Calculated properties

WC run on Zn2TiPbO6 in R3, #146 finished: me* = 0.36 mₑ
PBEsol run on WMoRu6 in P-6m2 finished: bulk modulus B0 = 334 GPa
LDA run on Pt3Ni2In in P4/mmm, on the lattice of Pt3Ni2Au finished: magnetization M = 0.26 μB per atom
HSE06 run on Hg2SnPbAs4 in I-42m finished: V/N = 29.2 Å3/atom
r2SCAN+SOC run on NiSiO3 in R-3, #148 finished: max. atomic spin moment ms = 1.673 Bohr magnetons, magnitude of the largest atomic orbital magnetic moment = 0.079 Bohr magnetons
HISS+SOC run on MgZrZn in P4/nmm, #129 finished: computed VBM–CBM gap = 0.00 eV
rVV10 run on 1T-NbTe2 finished: V/N = 27.9 Å3/atom; vs measured: NbTe2 (C2/m): volume = 26.20 Å³/atom (diffraction)
MS-B86bl run on ZrNi4Cu in F-43m, #216 finished: V/N = 12.3 Å3/atom
optB88-vdW run on Nb3VSn2 in Amm2, #38, same cell size and shape as HfNb3Sn2 finished: N(E) within ~0.2 eV of EF = 0.569 states/eV per atom
HSE06 run on Mo2PdSi3 in Amm2, on the lattice of Mo2GeSi3 finished: computed VBM–CBM gap = 0.00 eV
LAK run on VNi3 in I4/mmm, on the lattice of TaNi3 (remark: doubtful: the average over energy may be far from the value at the Fermi level itself, and can even change the other way) finished: N(E) within ~0.2 eV of EF = 0.810 states/eV per atom
r²SCAN run on ordered Sn0.4Si0.1Ge0.5 in Imm2, #44, biaxially strained by -1% in the (010) plane (remark: without LO-TO splitting) finished: highest optical phonon frequency at Γ = 358 cm^-1
HSE06 run on HfZnNiAl in F-43m finished: N(E) within ~0.2 eV of EF = 0.288 states/eV per atom, ⟨vF⟩ = 7.869 10⁵ m/s
LDA (VWN) run on KZnP in P4/nmm, #129 (remark: doubtful: the gap is so narrow that the bands may be crossed or inverted) finished: computed VBM–CBM gap = 0.14 eV
LDA run on InVO4-III, biaxially strained by +0.75% in the (100) plane finished: ΔE vs. the undeformed cell = 0.505 meV per atom, average in-plane stress (σxx + σyy)/2 (tensile > 0) = 0.813 GPa
LDA run on NbSn3S8 in P-3m1, at 1 GPa finished: V/N = 20.7 Å3/atom
TASK run on ordered HgPbS0.5Se0.5Te in Cmm2, #35 finished: computed min. direct gap = 1.525 eV
PBEsol run on ScZrZn in P4/nmm, on the lattice of ScZrAl finished: bulk resistivity at room temperature = 61.4 μΩ-cm
PBEsol run on Sc2CS in R3m finished: V/N = 14.9 Å3/atom
r2SCAN+D3(BJ) run on NaAlSbH in P6_3mc, #186 finished: harmonic mean of the directional hole effective masses = 0.285 mₑ
PBEsol run on face-centered cubic Al finished: bulk resistivity at room temperature = 2.3 μΩ-cm; vs measured: resistivity = 2.65 μΩ cm (293 K)
PBEsol run on L12 Mn3Ge in Pm-3m, -1% biaxial strain in the (001) plane finished: N(E) within ~0.2 eV of EF = 1.104 states/eV per atom, ⟨vF⟩ = 1.895 10⁵ m/s, spin polarisation near the Fermi level = 62.36 %, max. atomic spin moment ms = 1.696 Bohr magnetons, ΔE vs. the undeformed cell = 1.029 meV per atom, average in-plane stress (σxx + σyy)/2 (tensile > 0) = -1.631 GPa; vs measured: unstrained Mn3Ge (Pm-3m): ordered moment = 0.87 μB (powder, for Mn, saturation magnetisation per Mn)
LDA run on SnGe2C in R3m finished: N(E) within ~0.4 eV of EF = 0.061 states/eV per atom
HSE06 run on Zn2GeTe4 in I-42m, +1.5% uniaxial strain along [100], other dimensions held finished: computed VBM–CBM gap = 1.39 eV
BEEF-vdW run on WRuCo2 in P4/mmm finished: θD from elastic constants = 487.2 K
optB88-vdW run on LuScAs2O8 in I-4m2, #119, strained +4.5% in shear between [001] and [100] finished: ΔE vs. the undeformed cell = 6.281 meV per atom, shear component of the stress tensor = 3.308 GPa
r2SCAN-L run on Ga3P2As in P3m1, #156, biaxially strained by +3% in the (0001) plane finished: V/N = 22.1 Å3/atom
HISS run on MnAu4 in I4/m, #87, same cell size and shape as TiAu4 finished: magnetization M = 0.90 μB per atom; vs measured: unstrained MnAu4 (Ni4Mo type, I4/m): saturation moment per atom = 0.83 μB (0 K, ordered state)
PBEsol run on BaMgSnSe4 in P4/nbm finished: computed min. direct gap = 1.609 eV
PET-OMat-S (machine-learned potential) run on GaAlBAs3 in P3m1, #156 finished: elastic constant C44 = 41.47 GPa, Poisson's ratio (Hill) = 0.247, Vickers hardness (empirical model) = 6.917 GPa, aggregate compressional wave velocity VP = 5.500 km s⁻¹, isotropic aggregate VS = 3.187 km s⁻¹, θD from elastic constants = 385.4 K
TASK run on MgZn4Se2Te3 in R3m, +2% uniaxial strain along [1-100], other dimensions held finished: computed min. direct gap = 1.852 eV
PBEsol run on ordered ZrSi1.75Ge0.25 in Cm, #8 finished: N(E) within ~0.4 eV of EF = 0.281 states/eV per atom, Hill shear modulus = 99.23 GPa, E_Hill = 238.5 GPa, maximum phonon frequency at Γ (simulation cell) = 425.4 cm^-1, ΔH_mix relative to ZrSi2 (Cmcm) and ZrGe2 (Cmcm) = 8.266 meV per atom, Poisson's ratio (Hill) = 0.202